two-layer pseudowollastonite (CaSiO3); PBEsol; V/N: 13.1 A^3/atom [lab value: volume 13.27 Å³/atom (diffraction)]
LiPd2In (Fm-3m); PET-OMAD-S (machine-learned potential); lowest optical-branch frequency at the BZ center (negative for an imaginary mode): 125.2 cm^-1
Zn3AsClI2 (Pm); r2SCAN; V/N: 28.9 A^3/atom
Y4Cu2LiAgC2 (I4/mmm); r2SCAN; E_form: -0.20 eV atom⁻¹
LaAu3Cu2 (P6/mmm); HSE06; computed electronic band gap: 0.00 eV
NaNiO2 (P2_1/c); r2SCAN; magnetization M: 0.25 μB per atom
K2LuGaO4 (P2/m); PBEsol; lowest optical-branch frequency at the BZ center (negative for an imaginary mode): 95.96 cm^-1; mean electronic dielectric constant ε_∞: 3.903; long-wavelength refractive index n_∞ averaged over polarisation directions: 1.976
Mn2PtGe (P4/mmm); PBEsol (remark: without LO-TO splitting); top zone-centre optical mode: 272 cm^-1
HfZrS3Se (Pm), -2% uniaxial strain along [001]; r²SCAN+D3(BJ) (remark: without LO-TO splitting); top zone-centre optical mode: 324 cm^-1
ordered Hg0.2Zn0.8Se0.2Te0.8 (Cm), under biaxial strain of +1.5% in the (001) plane, other dimensions fixed; DSH; computed E_g (direct): 1.537 eV
LiYPdGe (F-43m); PBEsol; average electron effective mass: 0.39 m₀
alpha-Si3N4 (P31c), +1.5% biaxial strain in the (11-20) plane; r2SCAN; elastic strain energy: 7.146 meV atom⁻¹; average of the two in-plane principal stresses (tension taken as positive): 7.227 GPa